First-principles data

CaC<sub>2</sub>-III by PBEsol -> mean clamped-ion dielectric constant 4.084, zero-frequency electronic refractive index (directional average) 2.021 [experiment: CaC2 (I4/mmm): refractive index 1.75]
CaTiIrAl (F-43m) by PBEsol (remark: doubtful) -> mean clamped-ion dielectric constant 26.73, zero-frequency electronic refractive index (directional average) 5.170
Al5PAs3Sb (C222), C2 order with 40% unlike pairs by AK13 -> mean clamped-ion dielectric constant 7.575, zero-frequency electronic refractive index (directional average) 2.752
Ba2BiCl (R-3m) by PBEsol (remark: doubtful) -> mean clamped-ion dielectric constant 8.530, zero-frequency electronic refractive index (directional average) 2.921
LiNbPtZn (F-43m) by N12 (remark: doubtful) -> mean clamped-ion dielectric constant 28.35, zero-frequency electronic refractive index (directional average) 5.325
Rb3NaS2 (P-4m2) by PBEsol -> mean clamped-ion dielectric constant 3.399, zero-frequency electronic refractive index (directional average) 1.844, lowest zone-center optical phonon frequency (negative if imaginary) 44.35 cm⁻¹
tetragonal Bi<sub>2</sub>Sr<sub>2</sub>BaO<sub>6</sub> (I4/mmm) by PBEsol (remark: doubtful) -> mean clamped-ion dielectric constant 6.213, zero-frequency electronic refractive index (directional average) 2.493
trigonal PbCd<sub>2</sub>Se<sub>2</sub>Te (P3m1) by PBEsol (remark: doubtful) -> mean clamped-ion dielectric constant 8.929, zero-frequency electronic refractive index (directional average) 2.988
Mg2Pb2S3Se (Cmm2) by PBEsol (remark: doubtful) -> mean clamped-ion dielectric constant 6.374, zero-frequency electronic refractive index (directional average) 2.525
monoclinic Na<sub>4</sub>HClBr<sub>2</sub> (P2/m) by PBEsol -> mean clamped-ion dielectric constant 2.915, zero-frequency electronic refractive index (directional average) 1.707
HfGeO4 (Cmmm) by PBEsol -> mean clamped-ion dielectric constant 4.688, zero-frequency electronic refractive index (directional average) 2.165
hexagonal CsIBr<sub>2</sub> (P6<sub>3</sub>/mmc) by PBEsol -> mean clamped-ion dielectric constant 2.701, zero-frequency electronic refractive index (directional average) 1.643, refractive index difference n<sub>e</sub> − n<sub>o</sub> 0.503
KAuTeSe2 (C2/c) by PBEsol (remark: doubtful) -> mean clamped-ion dielectric constant 11.80, zero-frequency electronic refractive index (directional average) 3.435
monoclinic CsSiH (P2<sub>1</sub>/m) by PBEsol (remark: doubtful) -> mean clamped-ion dielectric constant 7.714, zero-frequency electronic refractive index (directional average) 2.777
rhombohedral InCaAsS (R3m) by PBEsol (remark: doubtful) -> mean clamped-ion dielectric constant 10.41, zero-frequency electronic refractive index (directional average) 3.227
GaAl5As6 (Pmm2), +2.4% biaxial strain in the (001) plane, other dimensions held by PBEsol (remark: doubtful) -> mean clamped-ion dielectric constant 10.72, zero-frequency electronic refractive index (directional average) 3.275
cubic Mg<sub>3</sub>BeS<sub>4</sub> (P-43m) by AK13 -> mean clamped-ion dielectric constant 3.516, zero-frequency electronic refractive index (directional average) 1.875, refractive index difference n<sub>e</sub> − n<sub>o</sub> 0.000
triclinic CH<sub>3</sub>N<sub>3</sub>O<sub>2</sub>Se (P-1) by SG4 -> mean clamped-ion dielectric constant 2.776, zero-frequency electronic refractive index (directional average) 1.666
ZnSiO3 (Ibam), +1% uniaxial strain along [001] by r2SCAN -> mean clamped-ion dielectric constant 2.577, zero-frequency electronic refractive index (directional average) 1.605 [experiment: unstrained ZnSiO3 (amorphous): refractive index 1.65 (at 589 nm)]
delafossite CuInO2 (R-3m), -1% uniaxial strain along [1-100] by PBEsol (remark: doubtful) -> mean clamped-ion dielectric constant 5.521, zero-frequency electronic refractive index (directional average) 2.350
tetragonal B<sub>4</sub>P<sub>3</sub>As (I-42m), -3% [001] uniaxial strain by PBEsol (remark: doubtful) -> mean clamped-ion dielectric constant 9.612, zero-frequency electronic refractive index (directional average) 3.100
tetragonal Sr<sub>2</sub>Ra<sub>2</sub>SiGe (P-4m2) by AK13 -> mean clamped-ion dielectric constant 8.464, zero-frequency electronic refractive index (directional average) 2.909
monoclinic SiO<sub>2</sub> (P2<sub>1</sub>/c), biaxial ε<sub>∥</sub> = -1%, (001) plane by PBEsol -> mean clamped-ion dielectric constant 2.148, zero-frequency electronic refractive index (directional average) 1.466 [experiment: unstrained SiO2 (amorphous): electronic permittivity 2.15 (high-frequency dielectric constant); unstrained SiO2 (amorphous, fused silica glass): refractive index 1.458 (at 589 nm)]
tetragonal Au<sub>2</sub>KP (I-42d) by PBEsol (remark: doubtful) -> mean clamped-ion dielectric constant 15.24, zero-frequency electronic refractive index (directional average) 3.903
orthorhombic TiSiO<sub>4</sub> (Pmmm), (001) biaxial strain, ε<sub>∥</sub> = -3%, ε<sub>⊥</sub> = 0 by PBEsol (remark: doubtful) -> mean clamped-ion dielectric constant 5.730, zero-frequency electronic refractive index (directional average) 2.394
monoclinic Pb<sub>3</sub>Te<sub>2</sub>Br<sub>2</sub> (C2/m) by PBEsol (remark: doubtful) -> mean clamped-ion dielectric constant 11.05, zero-frequency electronic refractive index (directional average) 3.324
Rb2K2CdP2 (R-3m) by PBEsol (remark: doubtful) -> mean clamped-ion dielectric constant 5.077, zero-frequency electronic refractive index (directional average) 2.253
orthorhombic NaHSe (Ama2) by N12 -> mean clamped-ion dielectric constant 3.199, strong optical absorption onset E<sub>onset</sub> at 10 μm⁻¹ 3.929 eV, reflectance (589 nm) 11.45 %, n at 589 nm 2.023, k (589 nm) 0.001, n at 193 nm 1.825
rocksalt KBr by PBEsol -> mean clamped-ion dielectric constant 2.615, zero-frequency electronic refractive index (directional average) 1.617, refractive index difference n<sub>e</sub> − n<sub>o</sub> 0.000 [experiment: electronic permittivity 2.39 (low temperature), refractive index 1.539 (at 1701.2 nm, 295 K)]
orthorhombic CdMg<sub>3</sub>CsP<sub>3</sub> (Pmm2) by EV93 -> mean clamped-ion dielectric constant 6.498, zero-frequency electronic refractive index (directional average) 2.549
C2H6N10S2 (P-1) by AK13 -> mean clamped-ion dielectric constant 3.083, zero-frequency electronic refractive index (directional average) 1.756
rhombohedral Cd<sub>2</sub>Pb<sub>2</sub>SSe<sub>3</sub> (R3m) by PBEsol (remark: doubtful) -> mean clamped-ion dielectric constant 8.164, zero-frequency electronic refractive index (directional average) 2.857